Within r2SCAN meta-GGA, Mn2Rh in I4/mmm, tetragonal is found to have a formation enthalpy of -0.37 eV per atom.
RbLi2YF6 in Pmc21 was studied in r2SCAN meta-GGA, where its formation enthalpy equals -3.62 eV per atom.
Within r²SCAN+rVV10, AgAl3S5 in P21, monoclinic is found to have a formation enthalpy of -1.05 eV per atom.
Within r²SCAN+rVV10, TiCl2F in P42/mmc, tetragonal is found to have a formation enthalpy of -2.55 eV per atom.
FePt2Zn in P4/mmm, tetragonal was studied in r2SCAN meta-GGA, where its formation enthalpy equals -0.44 eV per atom.
Within r2SCAN meta-GGA, Sm3Lu3MoTe2 in P-62m, hexagonal is found to have a formation enthalpy of -0.70 eV per atom.
Within r²SCANh, Cs2HfO3 in Cmcm is found to have a formation enthalpy of -2.70 eV per atom.
Li5CuO4 in P2/c (no spin) was studied in r2SCAN meta-GGA, where its formation enthalpy equals -1.71 eV per atom.
In experiments on RbSb (P212121), the formation enthalpy is -100 kJ/mol (298.15 K, National Bureau of Standards selected value). Within HSEsol, RbSb in P212121, orthorhombic is found to have a formation enthalpy of -0.49 eV per atom.
Within r²SCAN+rVV10, TlInP2 in P-421m is found to have a formation enthalpy of -0.11 eV per atom.
Rb2ThCl6 in P-3m1, trigonal was studied in r²SCAN0, where its formation enthalpy equals -2.49 eV per atom.
α-HfNBr was studied in HSE06 hybrid DFT, where its formation enthalpy equals -1.82 eV per atom.
Within r²SCAN+rVV10, BiPuTe in I4/mmm, tetragonal is found to have a formation enthalpy of -1.03 eV per atom.
KBaRe2O6 in P4/mmm, tetragonal was studied in r2SCAN meta-GGA, where its formation enthalpy equals -2.09 eV per atom.
Pt2Au7In3 in P4/mmm, tetragonal was studied in r2SCAN meta-GGA, where its formation enthalpy equals -0.21 eV per atom.
FeCrO3 in R3c, rhombohedral was studied in r²SCAN+U, where its formation enthalpy equals -2.03 eV per atom.
Within r²SCAN+U, Sr2PbFeO6 in I4/m, tetragonal is found to have a formation enthalpy of -2.07 eV per atom.
Within DFT (PBEsol), Ca5Pd3Sb2 in R-3m, rhombohedral is found to have a formation enthalpy of -0.74 eV per atom.
Within r²SCAN+U, MgNiO(OH)F in Pmmn, orthorhombic is found to have a formation enthalpy of -2.12 eV per atom.
wolframite-type GaTaO4 was studied in HSEsol, where its formation enthalpy equals -2.62 eV per atom.
Within r2SCAN meta-GGA, NbBe2H9 in P422, tetragonal is found to have a formation enthalpy of -0.01 eV per atom.
Ba2ZnF6 in I4/mmm was studied in r²SCAN+rVV10, where its formation enthalpy equals -3.72 eV per atom.
Li4CrH4O in I4/m, tetragonal was studied in r2SCAN meta-GGA, where its formation enthalpy equals -0.79 eV per atom.
PBr4Cl in P-43m, cubic was studied in r²SCAN+rVV10, where its formation enthalpy equals -0.42 eV per atom.